DFT results

According to revPBE, gamma-CuTi-type ZrAg has an a of 3.516 Å and a c-axis length of 6.699 Å. In experiments on ZrAg (P4/nmm), a = 3.468, c = 6.603 Å (diffraction).
At the r2SCAN meta-GGA level, spinel MnFe2O4 in Fd-3m shows an a of 8.456 Å. Measurements on MnFe2O4 (Fd-3m) find a = 8.505 Å (spinel (jacobsite), natural mineral, near-ideal composition, X-ray diffraction).
At the revTPSS level, SrO₂ (strontium peroxide) in I4/mmm, No. 139 shows an a of 3.533 Å and a c-axis length of 6.720 Å. Experiment gives SrO2 (I4/mmm) a = 3.56, c = 6.56 Å (C11 type).
According to revTPSS, NbS₂Cl₂ in C2/m, No. 12 (remark: it relaxed far from the starting structure) has an a of 6.309 Å, a b lattice parameter of 11.103 Å, a c-axis length of 8.683 Å and a unit-cell angle β of 108.92 deg. Experimentally, it has a = 6.278, b = 11.091, c = 6.693 Å (crystal structure determination, on the paper's own axes).
At the PBE+D3 level, In₂Te₃ (indium(III) telluride) in Imm2, No. 44 shows an a of 4.367 Å, a b lattice parameter of 13.098 Å and a c-axis length of 6.161 Å.
According to r2SCAN meta-GGA, Nb3Se5Cl7 in P21/m has an a of 8.030 Å, a c-axis length of 8.349 Å and a unit-cell angle β of 108.33 deg.
At the revPBE+D3 level, ilmenite sodium bismuthate shows an a of 5.631 Å and a c-axis length of 15.861 Å. As measured, it has a = 5.56, c = 16.02 Å (diffraction).
According to r²SCANh, MnGeAs2 in I-42d has an a of 5.845 Å and a c-axis length of 11.055 Å.